Simulation summary

DFT (PBEsol) run on MnO2Se2Sr2Zn (space group #8) finished: cell volume per atom = 20 Å³/atom
DFT (PBEsol) run on ordered Cd0.5Hg0.5S (space group #160) finished: cell volume per atom = 25 Å³/atom
WC run on RbBr (space group P63/mmc) finished: cell volume per atom = 40 Å³/atom [observed: RbBr (Fm-3m): volume 40.65 Å³/atom (diffraction)]
MS-PBEl run on Au2BaGaMg (space group #119) finished: cell volume per atom = 24 Å³/atom
hybrid DFT (HSE06) run on tungsten diboride (WB2) (space group #166) finished: cell volume per atom = 9 Å³/atom [observed: WB2 (P6/mmm): volume 8.03 Å³/atom (diffraction)]
PET-OMAD-S (machine-learned potential) run on Hg4Mg2STe5 (space group #156) finished: cell volume per atom = 32 Å³/atom
DFT-LDA run on Hg2Zn3S5 (space group R3m) finished: cell volume per atom = 21 Å³/atom
DFT (r2SCAN) run on CoFeNi3 (space group #8) finished: cell volume per atom = 11 Å³/atom
MS0 run on ordered In0.5Al0.5P (space group #115) finished: cell volume per atom = 23 Å³/atom
hybrid DFT (HSE06) run on Au2PtZn (space group #123) finished: cell volume per atom = 16 Å³/atom
PET-OMat-S (machine-learned potential) run on CsCuS (space group #63), uniaxial [010] strain of +1.2% finished: cell volume per atom = 35 Å³/atom
DFT (PBEsol) run on Al2In3P3Sb2 (space group #160) finished: cell volume per atom = 27 Å³/atom
r2SCAN-L run on BaRuZnGe2 (space group I-4m2) finished: cell volume per atom = 22 Å³/atom
PET-OMat-S (machine-learned potential) run on Co6Ga2V3Zn (space group #71) finished: cell volume per atom = 12 Å³/atom
DFT (PBEsol) run on Al3NiPtZnZr3 (space group #174) finished: cell volume per atom = 17 Å³/atom
TM run on TiAl2 (space group P6/mmm) finished: cell volume per atom = 16 Å³/atom [observed: TiAl2 (Cmmm): volume 16.09 Å³/atom (diffraction)]
DFT (r2SCAN) run on Cu2O2Sr (space group #141), uniaxial [001] strain of -2% finished: cell volume per atom = 15 Å³/atom
r2SCAN+D3(BJ) run on N3SO2F (space group Cc) (remark: doubtful: two programs disagree under rVV10) finished: cell volume per atom = 14 Å³/atom
rVV10 run on HfS3SeZr (space group #6), uniaxial [001] strain of +1% finished: cell volume per atom = 24 Å³/atom
hybrid DFT (HSE06) run on Cu2SiS2Te (space group Imm2) finished: cell volume per atom = 21 Å³/atom
MS2 run on TaAl (space group Immm) finished: cell volume per atom = 17 Å³/atom
hybrid DFT (HSE06) run on Y3Ru2In (space group P4/mmm), -1% biaxial strain in the (110) plane finished: cell volume per atom = 22 Å³/atom
DFT (PBEsol) run on PdPtScSn (space group #216) finished: cell volume per atom = 17 Å³/atom
BEEF-vdW run on CaGe2Y (space group #38) finished: cell volume per atom = 24 Å³/atom
DFT-LDA run on Ni2Si2Zn (space group #139) finished: cell volume per atom = 13 Å³/atom
DFT (r2SCAN) run on Al4BNP4 (space group #160) finished: cell volume per atom = 17 Å³/atom
rVV10 run on Hf2S2Se2Te2Zr (space group #12) finished: cell volume per atom = 27 Å³/atom
DFT (r2SCAN) run on AlRhW (space group #151) finished: cell volume per atom = 15 Å³/atom
DFT (PBEsol) run on PdSn2 (space group Fm-3m), -1.5% uniaxial strain along [001] finished: cell volume per atom = 22 Å³/atom [observed: unstrained PdSn2 (I41/acd): volume 21.37 Å³/atom (diffraction)]
N12 run on Al3As4Ga3N2 (space group #156) finished: cell volume per atom = 18 Å³/atom
r2SCAN+rVV10 run on strontium aluminum niobate (Sr2AlNbO6) (space group #225) finished: cell volume per atom = 12 Å³/atom
hybrid DFT (HSE06) run on YSi2 (space group P6/mmm) finished: cell volume per atom = 19 Å³/atom [observed: volume 17.71 Å³/atom (diffraction)]